AK13 predicts that Ag substituting for Cu in CuWO3F2 (space group P21/m) (1 in 4) (remark: doubtful) has a theoretical largest eigenvalue gap in the neighborhood of the Fermi level of 1.437 eV and a theoretical E_gap (HOMO-LUMO) of 0.670 eV.
DFT-HSE06 predicts that Ga replacing Sn in magnesium silver tin telluride (MgAg2SnTe4) (space group I-4, #82) (1 in 5) has a theoretical largest eigenvalue gap in the neighborhood of the Fermi level of 1.111 eV and a theoretical E_gap (HOMO-LUMO) of 0.000 eV.
DFT-r2SCAN predicts that Re replacing Ta in cubic double perovskite Sr2AlTaO6 (1 in 4) has a theoretical largest eigenvalue gap in the neighborhood of the Fermi level of 1.755 eV and a theoretical E_gap (HOMO-LUMO) of 0.000 eV.
DFT-r2SCAN predicts that a neutral Zn-site vacancy in gunningite (H2ZnSO5) (36-atom cell) has a theoretical largest eigenvalue gap in the neighborhood of the Fermi level of 5.335 eV and a theoretical E_gap (HOMO-LUMO) of 0.000 eV.
DFT-HSE06 gives Se replacing Sb (next to 3 Ga and 1 In) in InGa3PSb3 (space group Amm2, #38) (1 in 12) a theoretical largest eigenvalue gap in the neighborhood of the Fermi level of 0.353 eV and a theoretical E_gap (HOMO-LUMO) of 0.000 eV.
DFT-HSE06 gives hexagonal perovskite BaNiO3 a theoretical largest eigenvalue gap in the neighborhood of the Fermi level of 3.342 eV and a theoretical E_gap (HOMO-LUMO) of 3.342 eV.
r2SCAN+D3(BJ) gives a 2D sheet of copper aluminum telluride (CuAlTe2) a theoretical largest eigenvalue gap in the neighborhood of the Fermi level of 1.492 eV and a theoretical E_gap (HOMO-LUMO) of 1.492 eV.
DFT (LDA) predicts that skippenite (Bi2Se2Te) has a theoretical largest eigenvalue gap in the neighborhood of the Fermi level of 0.591 eV and a theoretical E_gap (HOMO-LUMO) of 0.591 eV. Experimentally, Bi2Se2Te (alloy, R-3m) has a band gap of 0.25 eV (ARPES at 10-80 K).
BLYP gives a neutral As antisite on the P site (site 1 of 3) in Al6P3As2Sb (space group Cm, #8) (36-atom cell) a theoretical largest eigenvalue gap in the neighborhood of the Fermi level of 1.110 eV and a theoretical E_gap (HOMO-LUMO) of 1.110 eV.
r2SCAN+rVV10 gives Au substituting for Mg in Mg6SnO8 (space group Fm-3m) (1 in 24) (remark: doubtful) a theoretical largest eigenvalue gap in the neighborhood of the Fermi level of 1.836 eV.
DFT-PBEsol predicts that K replacing Cs (10-fold site) in Cs3GeF7 (space group P4/mbm, #127) (8.33% K) has a theoretical largest eigenvalue gap in the neighborhood of the Fermi level of 4.636 eV and a theoretical E_gap (HOMO-LUMO) of 4.636 eV.
DFT-HSE06 predicts that a neutral O-site vacancy (site 1 of 4) in lead hafnium titanium oxide (Pb2HfTiO6) (space group Cm, #8) (30-atom cell) has a theoretical largest eigenvalue gap in the neighborhood of the Fermi level of 1.917 eV and a theoretical E_gap (HOMO-LUMO) of 1.435 eV.
DFT-r2SCAN predicts that LiAg2SbSe4 (space group I-4, #82) has a theoretical largest eigenvalue gap in the neighborhood of the Fermi level of 0.783 eV and a theoretical E_gap (HOMO-LUMO) of 0.596 eV.
DFT-HSE06 gives a 2D sheet of HfSeHBr a theoretical largest eigenvalue gap in the neighborhood of the Fermi level of 2.926 eV and a theoretical E_gap (HOMO-LUMO) of 2.926 eV.
DFT-HSE06 predicts that a neutral Ir antisite on the Ru site in intermetallic MgTaRuIr (space group F-43m, #216) (32-atom cell) has a theoretical largest eigenvalue gap in the neighborhood of the Fermi level of 0.323 eV and a theoretical E_gap (HOMO-LUMO) of 0.000 eV.
MGGAC predicts that a neutral Rb-site vacancy (site 1 of 3) in francium rubidium telluride (FrRb3Te2) (space group P-4m2, #115) (24-atom cell) has a theoretical largest eigenvalue gap in the neighborhood of the Fermi level of 2.740 eV and a theoretical E_gap (HOMO-LUMO) of 0.000 eV.
evGW0@r2SCAN predicts that Ge substituting for Si (site 2 of 2) in 4H-SiC (space group P63mc) (1 in 16) has a theoretical largest eigenvalue gap in the neighborhood of the Fermi level of 3.215 eV and a theoretical E_gap (HOMO-LUMO) of 3.215 eV. Measurements on undoped SiC (4H, P63mc) find a band gap of 3.25 eV (indirect).
DFT-HSE06 gives Engel's salt (KMgH9C2O10) a theoretical largest eigenvalue gap in the neighborhood of the Fermi level of 7.096 eV and a theoretical E_gap (HOMO-LUMO) of 7.096 eV.
rev-vdW-DF2 gives S substituting for N (5-fold site) in Mg3N2 (space group P63/mmc) (1 in 28) a theoretical largest eigenvalue gap in the neighborhood of the Fermi level of 1.238 eV and a theoretical E_gap (HOMO-LUMO) of 0.000 eV. Measurements on undoped Mg3N2 (Ia-3) find a band gap of 2.8 eV.
revPBE0 gives Cd replacing Y in y-Y2Si2O7 (1 in 8) a theoretical largest eigenvalue gap in the neighborhood of the Fermi level of 5.899 eV, a theoretical E_gap (HOMO-LUMO) of 0.946 eV, a net μ_spin per cell of 1 Bohr magnetons and a largest on-site spin moment of 0.423 Bohr magnetons.
DFT-HSE06 predicts that Pb replacing Sc in scandium gallium oxide (Sc3GaO6) (space group R-3, #148) (1 in 12) has a theoretical largest eigenvalue gap in the neighborhood of the Fermi level of 2.459 eV, a theoretical E_gap (HOMO-LUMO) of 0.993 eV, a net μ_spin per cell of 1 Bohr magnetons and a largest on-site spin moment of 0.213 Bohr magnetons.
DFT-HSE06 predicts that Ga3Al3P4As2 (space group P-4m2, #115) has a theoretical largest eigenvalue gap in the neighborhood of the Fermi level of 2.118 eV and a theoretical E_gap (HOMO-LUMO) of 2.118 eV.
GW (G0W0 from HSE06) gives N substituting for O (6-fold site) in A-type Y2O3 (space group P-3m1) (1 in 18) a theoretical largest eigenvalue gap in the neighborhood of the Fermi level of 2.724 eV and a theoretical E_gap (HOMO-LUMO) of 2.527 eV. Measurements on undoped Y2O3 (Ia-3) find a band gap of 5.6 eV (approximate).
HISS gives a neutral Te antisite on the Se site (site 3 of 3) in ZnInGaSe3Te (space group P1, #1) (35-atom cell) a theoretical largest eigenvalue gap in the neighborhood of the Fermi level of 2.262 eV and a theoretical E_gap (HOMO-LUMO) of 2.262 eV.
BLYP gives a neutral As-site vacancy in cesium potassium mercury arsenide (Cs2K2HgAs2) (space group R-3m, #166) (28-atom cell) a theoretical largest eigenvalue gap in the neighborhood of the Fermi level of 0.982 eV and a theoretical E_gap (HOMO-LUMO) of 0.000 eV.
CAM-B3LYP gives HgGa2Se3Te (space group P1, #1) a theoretical largest eigenvalue gap in the neighborhood of the Fermi level of 3.971 eV and a theoretical E_gap (HOMO-LUMO) of 3.971 eV.
r2SCAN+D3(BJ) gives a neutral Cl-site vacancy (1-fold site) in ICl (space group Cm, #8) (32-atom cell) a theoretical largest eigenvalue gap in the neighborhood of the Fermi level of 1.532 eV and a theoretical E_gap (HOMO-LUMO) of 0.089 eV.
DFT-HSE06 predicts that AgAlSiS4 (space group I-4, #82) has a theoretical largest eigenvalue gap in the neighborhood of the Fermi level of 4.089 eV and a theoretical E_gap (HOMO-LUMO) of 4.089 eV.
DFT-HSE06 predicts that cesium mercury aluminum fluoride (CsHgAlF6) (space group P312, #149) has a theoretical largest eigenvalue gap in the neighborhood of the Fermi level of 5.298 eV and a theoretical E_gap (HOMO-LUMO) of 5.298 eV.
DD-PBE0 gives Sn replacing Hf in Hf2CN4 (space group P-3m1, #164) (1 in 8) a theoretical largest eigenvalue gap in the neighborhood of the Fermi level of 2.856 eV and a theoretical E_gap (HOMO-LUMO) of 2.856 eV.
r2SCAN+rVV10 predicts that Mn2GeBr6 (space group C2/m, #12) has a theoretical largest eigenvalue gap in the neighborhood of the Fermi level of 2.521 eV and a theoretical E_gap (HOMO-LUMO) of 2.521 eV.
DFT-HSE06 predicts that P replacing Se (site 2 of 2) in Cd3SSe2 (space group P31m, #157) (1 in 12) has a theoretical largest eigenvalue gap in the neighborhood of the Fermi level of 1.648 eV and a theoretical E_gap (HOMO-LUMO) of 0.000 eV.